## AlB2-type HfB2 [P6/mmm]
DFT-PBEsol results
V/N: 9.8 Å³ per atom
experiment: volume 9.90 Å³/atom (diffraction)

## Ga2Al2AsSb3 [Pm], neutral vacant antimony site (site 3 of 3), 32-site supercell, all Δμ = 0 relative to the elemental phases
PBEsol+D3(BJ) results
remark: doubtful: it includes the strain energy of another functional's geometry
formation energy E_f: 2.83 eV

## ordered Mg0.5Zn0.5O(11-20) surface [R-3m], thickness t = 6.1 Å
PBE0@PBE results
calculated minimum direct band gap: 3.458 eV
experiment: Mg0.5Zn0.5O (alloy, P63mc): band gap 4.5 eV (film)

## In3NPAs(11-20) surface [P3m1], thickness t = 6.0 Å
r2SCAN+rVV10 results
remark: doubtful: it includes the strain energy of another functional's geometry
surface energy: 0.70 J/m2

## Fe2Ni3 [R-3m], substitutional manganese impurity at the nickel site (next to 12 Ni), x_Mn = 16.7%
DFT (LDA) results
near-Fermi-level density of states (DOS, window half-width ≈ 0.4 eV): 1.422 states/eV per atom
spin polarisation near the Fermi level: -28.85 %
total spin moment per cell: 12.42 μB
largest local magnetic moment (spin contribution): 2.509 μB

## PtSeTe [P3m1], two-dimensional structure, 1-layer slab
DFT-r2SCAN results
remark: doubtful
VBM depth below vacuum: 5.89 eV

## fcc Ir [Fm-3m], neutral O interstitial, 27-atom cell, from the pure elements
SevenNet-0 (machine-learned potential) results
formation energy E_f: 1.45 eV

## In3Ga5Te3Se5 [P3m1], neutral vacant selenium site (site 1 of 5), supercell of 48 atoms
PBE+D3(BJ) results
average nearest-neighbor outward relaxation at the defect site: -0.074 Å
maximum host-atom displacement: 0.919 Å

## ordered W0.5Mo0.5O2 [Cm], two-dimensional structure, 1-layer slab
DFT (LDA) results
remark: doubtful: it includes the strain energy of another functional's geometry
enthalpy of formation: -2.32 eV/atom

## In4Ga2AsP5 [Cm]
DFT-r2SCAN results
enthalpy of formation: -0.41 eV/atom

## ordered InP0.5As0.5, (11-20) slab, thickness ≈ 10 Å, indexed as {110} in the underlying cubic cell, Al substituted for the outermost In
DFT-PBEsol results
near-Fermi-level density of states (DOS, window half-width ≈ 0.2 eV): 0.468 states/eV per atom

## SiGe [Pmma], neutral Si vacancy, 32-atom cell
DFT-PBE results
remark: doubtful
total spin moment per cell: 0.138 μB
largest local magnetic moment (spin contribution): 0.010 μB

## antifluorite magnesium stannide [Fm-3m]
DFT-PBE results
near-Fermi-level density of states (DOS, window half-width ≈ 0.4 eV): 0.128 states/eV per atom

## InN (indium nitride), (10-10)-oriented surface, thickness t = 12.3 Å
DFT (LDA) results
remark: doubtful: it includes the strain energy of another functional's geometry
surface energy: 1.49 J/m2

## Cd2HgZn2Se5 [Cm]
PW91 results
remark: doubtful: it includes the strain energy of another functional's geometry
enthalpy of formation: -0.58 eV/atom

## Fe2Co3Ni3 [Pmmm], substitutional manganese impurity at the nickel site (site 3 of 3), x_Mn = 8.33%
DFT-PBE results
lattice parameter a: 3.545 Å
cell length b: 3.525 Å
lattice constant c: 7.153 Å
average distance from the dopant site to its 12 nearest neighbors: 2.539 Å
per-atom volume change ΔV/V0: 0.678 %

## LuBi2O4Cl [P4/mmm], substitutional bromine impurity at the chlorine site, site fraction 1/4
DFT-PBE results
lattice parameter a: 3.860 Å
lattice constant c: 9.113 Å
average distance from the dopant site to its 20 nearest neighbors: 3.645 Å
per-atom volume change ΔV/V0: 1.048 %

## Ba4In2S5Te2 [P4/mbm], neutral S-on-Te antisite, 26-atom cell
DFT-PBE results
average nearest-neighbor outward relaxation at the defect site: -0.062 Å
maximum host-atom displacement: 0.069 Å

## Co [Fm-3m]
DFT-PBE results
V/N: 11.0 Å³ per atom
experiment: volume 11.17 Å³/atom (diffraction)

## TiMo6 [C2/m]
PET-OMat-S (machine-learned potential) results
remark: without LO-TO splitting
top zone-centre optical mode: 259 cm^-1

## KFe2As2(101) surface [I4/mmm], thickness t = 7.1 Å
DFT-PBE results
WF: 3.65 eV

## rhombohedral chromium tribromide, two-dimensional structure, N = 2 layers
rev-vdW-DF2 results
E_vac − E_CBM: 4.91 eV

## CaCu5-type YCu5 [P6/mmm], neutral vacant copper site (8-fold site), supercell size: 36 atoms, chemical potential limit: Cu-rich
DFT-PBEsol results
formation energy E_f: 1.30 eV

## rutile germania(110) surface [P42/mnm], thickness t = 12.5 Å
revPBE+D3 results
remark: doubtful: it includes the strain energy of another functional's geometry
surface energy: 1.12 J/m2

## CsSrICl2 [P4mm]
PET-OMat-S+D3(BJ) (machine-learned potential) results
V/N: 42.0 Å³ per atom

## trigonal Te [P3121], As substituting for Te, 1 in 27
PBE+D3 results
remark: doubtful: it includes the strain energy of another functional's geometry
substitution energy E_sub: 0.07 eV

## MgCdZn2O4(010) surface [Amm2], thickness t = 11.8 Å
DFT (LDA) results
surface energy: 2.67 J/m2

## BiSbSeTe2 [P1], neutral Sb vacancy (next to 4 Se and 2 Te), 30-atom cell, from the pure elements
PBE+D3(BJ) results
formation energy E_f: 1.79 eV

## CsHg2 [Fd-3m], K substituting for Cs, 1 in 8
DFT-r2SCAN results
remark: doubtful
substitution energy E_sub: -0.03 eV

## L12 AlFe3(111) surface, thickness t = 8.3 Å
MEAM (force field) results
surface energy: 1.87 J/m2

## Si3CGe2 [P3m1]
DFT-PBEsol results
lattice parameter a: 3.644 Å
lattice constant c: 9.115 Å

## B2 YCu
DFT-PBE results
near-Fermi-level density of states (DOS, window half-width ≈ 0.2 eV): 0.598 states/eV per atom
average Fermi velocity: 5.730 10⁵ m/s